PBEsol gives YSc2O4 (space group Cmcm) an E_f of -3.47 eV/atom.
r²SCAN+rVV10 predicts that CoSbS (space group P213) has a theoretical density of 7.21 g cm⁻³, a decomposition energy ΔE_d (compound minus competing phases) of 17 meV per atom and a cohesive energy per atom of 4.01 eV/atom. Experimentally, it has a density of 7.08 g/cm³ (ullmannite type, high-pressure modification, 298 K, X-ray density).
r²SCAN predicts that HfTi2TaN4 (space group I4/mmm) has a K_0 of 305 GPa.
HSE06 gives Bi12SiO20 (space group I-4) (remark: with spin-orbit coupling) a decomposition energy ΔE_d (compound minus competing phases) of 43 meV per atom.
r²SCAN predicts that BeAs2 (space group C2/c) (temperature: 300) has a highest principal lattice thermal conductivity (LTC) at 300 K from an r2SCAN phonon BTE calculation of 48.74 W/mK, a lattice contribution to the thermal conductivity at 300 K (directional average, single isotope per element, r2SCAN + BTE) of 44.92 W/mK, a relative weight of four-phonon processes in the scattering of heat-conducting phonons at 300 K (r2SCAN Boltzmann transport) of 6.2 %, a cutoff MFP giving half of the total lattice thermal conductivity at 300 K by the BTE with the r2SCAN meta-GGA of 421.1 nm, a κ_L along a at 300 K (BTE, r2SCAN) of 48.52 W/mK and a BTE-calculated b-direction phonon thermal conductivity κ_ph at 300 K in r2SCAN of 46.39 W/mK.
OFR2 gives PaFeCo4 (space group P-6m2) a theoretical density of 10.99 g cm⁻³ and an electronic density of states at the Fermi level N(E_F) of 1.18 per eV per atom.
r²SCANh predicts that ZnMo3Se4 (space group P1) has a magnetic moment per atom of 0.00 μB per atom.
r²SCAN+rVV10 gives Pb3MgSeS3 (space group I-43m) an E_f of -0.86 eV/atom.
r²SCAN gives NaSn2S4 (space group R-3m) a magnetic moment per atom of 0.00 μB per atom.
r²SCAN predicts that Na2PdH2 (space group I4/mmm) (spin-orbit: if heavy) has a ρ_el-ph (T = 300 K, lowest-resistivity direction) of 27.43 uOhm cm, a ratio of the resistivity along the least conductive direction to that along the most conductive of 13.68, a phonon contribution to the resistivity at 77 K from Ziman's formula with the r2SCAN functional and any spin-orbit coupling (SOC) correction of 4.94 uOhm cm, a relative increase in electron-phonon resistivity with temperature at 300 K in r²SCAN (spin-orbit correction included, if any) of 0.491 % per K, an electron Drude lifetime τ_D at T = 300 K from r2SCAN, with spin–orbit correction if any of 42.7 fs and an unscreened plasma frequency (r2SCAN, spin-orbit corrected where applicable) of 1.70 eV.
r²SCAN predicts that the (100) surface plane of Cs6TlGaSb4 (space group P21/m) has a surface formation energy of 0.14 J/m2.
r²SCAN+U predicts that ScMo(BO3)2 (space group R-3) (temperature: 300) (remark: without scattering by spins) has a maximum directional κ_L at 300 K from the r2SCAN+U phonon Boltzmann transport equation of 25.01 W/mK, a directionally averaged isotopically pure lattice thermal conductivity κ_lat at 300 K from the Boltzmann transport equation with r²SCAN+U of 24.13 W/mK, a κ_L along a at 300 K (BTE, r2SCAN+U) of 25.01 W/mK, a r2SCAN+U phonon thermal conductivity in the b direction at 300 K from the Boltzmann transport equation of 25.01 W/mK and a c-axis lattice thermal conductivity at 300 K from the Boltzmann transport equation with r2SCAN+U of 19.53 W/mK.
r²SCAN gives the (110) surface plane of Ni4Pt (space group I4/m) an electron work function of 4.35 eV.
r²SCAN predicts that InNb4O5F (space group P4/mmm) has an elastic shear modulus of 86 GPa and a Young's modulus of elasticity of 219 GPa.
r²SCAN gives Ti3NiPd2O (space group Fd-3m) a magnetic moment per atom of 0.00 μB per atom.
r²SCAN+rVV10 predicts that LaBiO2Te (space group Cmcm) has a K_0 of 77 GPa.
HSE06 predicts that SiHBr (space group P21/m) has a calculated band gap E_g of 3.01 eV.
PBEsol predicts that the (111) surface plane of MgCoIn2 (space group P42/mnm) (spin polarisation off) has an electron work function of 3.88 eV.
r²SCAN+rVV10 predicts that V2O5 (space group P4/nmm) has a mean atomic volume of 12.5 Å3/atom. In experiments on V2O5 (Pmmn), the volume is 12.80 Å³/atom (292 K, diffraction).
r²SCAN predicts that Re14RuOs (space group Amm2) has an E_f of -0.04 eV/atom.
r²SCAN+rVV10 gives Ag2CdSnS4 (space group I-4) a K_0 of 60 GPa.
rev-vdW-DF2 predicts that TlBiTe2 (space group R-3m) has an E_f of -0.29 eV/atom.
r²SCAN gives the (02-21) surface plane of Li2CN2 (space group R-3) a surface formation energy of 0.51 J/m2.
r²SCAN+DMFT at 600 K with no U on the anions, paramagnetic, from the conductivity under 0.5 eV gives Sc2TiN3 (space group I4/mmm) (double counting: following, bands: r2scan, kelvin: 600, wavelength: 633) a DMFT plasma frequency from the optical conductivity below 0.5 eV of 4.80 eV.